Calculated properties

crystal & symmetry & system & experiment & method & remark & result \\
\hline
CaMg2Bi2 & P-3m1 & +3% uniaxial strain along [0001] & - & DFT-PBEsol & - & lowest optical phonon at the zone centre (negative if imaginary) 55.74 cm⁻¹ \\
L10-ordered iron palladium & - & at 10 GPa & - & DFT-PBEsol & - & volume 13 Å³ per atom \\
Ir3CuAl12 & Pmm2 & at 5 GPa & - & DFT (LDA) & - & density of states within about 0.4 eV of the Fermi level 0.260 states/eV per atom \\
ordered Mo0.5W0.5O3 & P4mm & -3.6% uniaxial strain along [110], other dimensions held & - & HSE06@PBE & doubtful: the cells may differ in a second way, such as a distortion that only some of them made, so their differences needn't come from the stated change & computed band gap 1.3 eV \\
yttrium nickel borocarbide (YNi2B2C) & I4/mmm & - & plasma energy = 4.25 eV (by reflectance and electron energy loss), plasma energy = 4.25 eV (reflectance and EELS) & DFT-PBEsol & - & density of states within about 0.2 eV of the Fermi level 0.467 states/eV per atom; Drude plasma energy (mean over directions) 4.582 eV; Drude plasma energy (in the basal plane) 4.832 eV; Drude plasma energy (along c) 4.037 eV; resistivity times mean free path, ρλ (mean over directions) 10.27 10⁻¹⁶ Ω m²; resistivity times mean free path, ρλ (in the basal plane) 9.265 10⁻¹⁶ Ω m² \\
half-Heusler TaFeSb & - & +3% uniaxial strain along [110] & - & LDA+SOC & doubtful & hole mass (harmonic mean over directions) 0.987 m_e \\
Ru2CoNi & P4/mmm & - & - & DFT (LDA) & doubtful; without LO-TO splitting & top optical phonon 239 cm⁻¹ \\
ordered Si0.5Ge0.25Sn0.25 & P-4m2 & +2% biaxial strain in the (001) plane, other dimensions held & - & PET-MAD-S 1.6 (machine-learned potential) & without LO-TO splitting & top optical phonon 359 cm⁻¹ \\
Zr3C2 & P63/mmc & - & - & DFT-PBEsol & - & lattice constant a 3.298 Å; lattice constant c 16.42 Å; density 6.392 g/cm³; mean distance to the nearest neighbour 2.258 Å; shortest distance from C to its first shell of neighbours 2.231 Å; longest distance from C to its first shell of neighbours 2.365 Å \\
InAlTe3 & Cm & - & - & HSEsol & - & computed band gap 0.0 eV \\
ordered PtPdGe0.5Si1.5 & Pm & - & - & DFT-PBE & - & volume 16 Å³ per atom \\
barium indium niobate (Ba2InNbO6) & P4/mmm & - & - & HSE03 & - & computed band gap 1.0 eV \\
Ag3AsSe3 & R3c & -3% biaxial strain in the (0001) plane & unstrained Ag3AsSe3 (R3c): volume = 23.06 Å³/atom (diffraction) & PET-MAD-S 1.6 (machine-learned potential) & - & volume 24 Å³ per atom \\
ordered Hf0.5Ti0.5O2 & P-4m2 & - & - & GW (G0W0@PBE) & - & computed smallest direct gap 3.951 eV \\
CoPtNi & I4mm & - & - & DFT-PBE & - & lattice constant a 2.663 Å; lattice constant c 10.71 Å; density 13.67 g/cm³; mean distance to the nearest neighbour 2.531 Å \\
RbKCuBr4 & I-4m2 & - & - & DFT-PBEsol & - & largest spin moment on one atom 0.417 μB \\
LiInO2 & P4/mmm & - & - & rev-vdW-DF2 & - & volume 10 Å³ per atom \\
Ge2SbScSe5 & - & sheet & - & WC & doubtful & electron affinity 4.3 eV \\
NbMoCo4 & F-43m & - & - & DFT-PBEsol & - & bulk modulus 279 GPa \\
InGaAlAs3 & P1 & - & - & revTPSS & doubtful: it includes the strain energy of another functional's geometry & energy of formation -0.3 eV per atom \\
gold (Au) & Fm-3m & - & volume = 16.96 Å³/atom (diffraction) & MS2 & - & volume 17 Å³ per atom \\
MgCd3ZnTe5 & Cm & - & - & DFT-PBEsol & - & volume 33 Å³ per atom \\
CaTiB4C4 & P4/m & - & - & PET-OMat-S (machine-learned potential) & - & volume 9 Å³ per atom \\
Mn5Pt3Ni2 & P4/mmm & - & - & DFT-PBE & - & density of states within about 0.2 eV of the Fermi level 0.621 states/eV per atom; spin polarisation near the Fermi level -31.12 %; largest spin moment on one atom 3.716 μB \\